DFT results

Formula; Space group; System; experiment; Theory; Remark; Result
MgSc₂SnO₆; Imm2; -; -; GGA-PBEsol; -; computed lowest direct bandgap 1.544 eV
CsAsF6; R-3; on the lattice of CsSbF6; -; LDA; -; static dielectric constant κ 4.8
SbTe₄; P4/mcc; ε_biax = -0.75% in the (001) plane; -; PET-OMat-S (machine-learned potential); -; average volume per atom 33.7 Å3/atom
NbGeC2; P3m1; -; -; WC; doubtful: it includes the strain energy of another functional's geometry; formation energy per atom 0.24 eV atom⁻¹
Ta3Nb3Pb2; R32; +1.2% biaxial strain in the (0001) plane; -; GGA-PBEsol; -; density of states N(E) averaged over approximately EF ± 0.2 eV 1.034 states/eV per atom
MgLaYO₄; I4mm; -; -; LDA (VWN); -; hole eff. mass (directional harmonic avg.) 1.432 m_0
hcp cobalt; P6₃/mmc; -; -; optB88-vdW; -; minimum optical phonon frequency ω_min at the Γ point (imaginary modes negative) 151.2 cm-1
PbZnSiS₄; R3m; pressurized to 1.5 GPa; -; PBE+D3(BJ); -; density of states N(E) averaged over approximately EF ± 0.2 eV 0.268 states/eV per atom
GeSi5N8; Pm; -3.6% biaxial strain in the (001) plane, other dimensions held; -; GGA-PBE; -; computed energy gap 4.38 eV
Li2PbNBi; P4mm; -; -; PET-OMAD-S (machine-learned potential); -; formation energy per atom -0.03 eV atom⁻¹
In₇Bi; P6̄m2; -; -; PBE+D3; doubtful: it includes the strain energy of another functional's geometry; formation energy per atom 0.01 eV atom⁻¹
V5B2Si; I4/mcm; +1% uniaxial strain along [001]; -; GGA-PBEsol; -; computed energy gap 0.00 eV
AlB₃N₂P₂; P3m1; -; -; LDA; -; computed energy gap 0.89 eV
K₃CuCr₂O₈; P3̄m1; -; -; r²SCAN; doubtful: it includes the strain energy of another functional's geometry; formation energy per atom -1.90 eV atom⁻¹
TiMo2SnS8; C2/m; -; -; optB86b-vdW; -; density of states N(E) averaged over approximately EF ± 0.4 eV 0.469 states/eV per atom
MgS; P63mc; -1.5% uniaxial strain along [1-100]; unstrained MgS (Fm-3m): volume = 17.61 Å³/atom (diffraction); GGA-PBE; -; average volume per atom 22.9 Å3/atom
Ru₈GeSi₇; Cm; -; -; MACE-MPA-0 (machine-learned potential); without LO-TO splitting; highest optical phonon frequency at Γ 383 cm-1
Sn₂S₃Se; P3m1; ε_biax = -1% in the (0001) plane; -; PET-MAD-S 1.6+D3(BJ) (machine-learned potential); -; average volume per atom 23.5 Å3/atom
LiZrZn₂; Fm3̄m; pressurized to 2 GPa; -; GGA-PBE; -; "density of states N(E) averaged over approximately EF ± 0.2 eV 0.438 states/eV per atom; Fermi velocity averaged over the Fermi surface 5.539 10⁵ m/s"
Ba2CaNb3O9; Cmmm; -; -; r²SCAN; doubtful: it includes the strain energy of another functional's geometry; formation energy per atom -3.06 eV atom⁻¹
InGaO3; Cm; +1.5% biaxial strain in the (100) plane; unstrained InGaO3 (β-Ga2O3 type, C2/m): band gap = 3.3 eV (approximate); GGA-PBE; -; computed energy gap 0.98 eV
Ti7C3N4; R3m; -1.5% biaxial strain in the (11-20) plane; -; PET-MAD-S 1.6 (machine-learned potential); -; "elastic strain energy 7.286 meV per atom; half-trace of the in-plane stress tensor (compression negative) -8.131 GPa"
MgCd₂SeTe₂; Cm; +1.5% strain applied along the [010] axis; -; GGA-PBEsol; -; "lattice parameter a 14.81 angstrom; b-axis length 4.554 angstrom; lattice parameter c 6.241 angstrom; ρ_calc 5.072 g/cm^3; mean nearest-neighbor separation 2.672 angstrom; shortest Mg–neighbor distance in the first coordination shell 2.563 angstrom"
LiAl₂; Fm3̄m; -; -; RPBE; -; formation energy per atom 0.20 eV atom⁻¹
K₄Li₂AsP; Amm2; ε_biax = +1.5% in the (001) plane; -; PET-OMAD-S+D3(BJ) (machine-learned potential); -; average volume per atom 27.1 Å3/atom
Ge₂Bi₂Te₅; Cm; -; -; PET-OMAD-S (machine-learned potential); -; average volume per atom 31.3 Å3/atom
aluminum tantalate (AlTaO₄); Pc; -; -; r²SCAN; -; formation energy per atom -3.17 eV atom⁻¹
PbSnCl4; -; sheet; -; HSE06@PBE; -; computed energy gap 3.35 eV
Ga₂ScInN₄; P2/m; -; -; GGA-PBEsol; doubtful; hole eff. mass (directional harmonic avg.) 0.603 m_0
Pb₂HfTiO₆; P4mm; ε_biax = -2% in the (001) plane; -; SCAN; doubtful; average electron effective mass 1.06 m_0
In₂PSb; R3m; -; -; PET-MAD-S 1.6 (machine-learned potential); -; elastic stiffness c44 21.17 GPa
Sb2Se3; Pnma; +2% biaxial strain in the (100) plane; -; PBE+D3(BJ); -; "hole eff. mass (directional harmonic avg.) 0.481 m_0; elastic strain energy 4.965 meV per atom; half-trace of the in-plane stress tensor (compression negative) 1.497 GPa"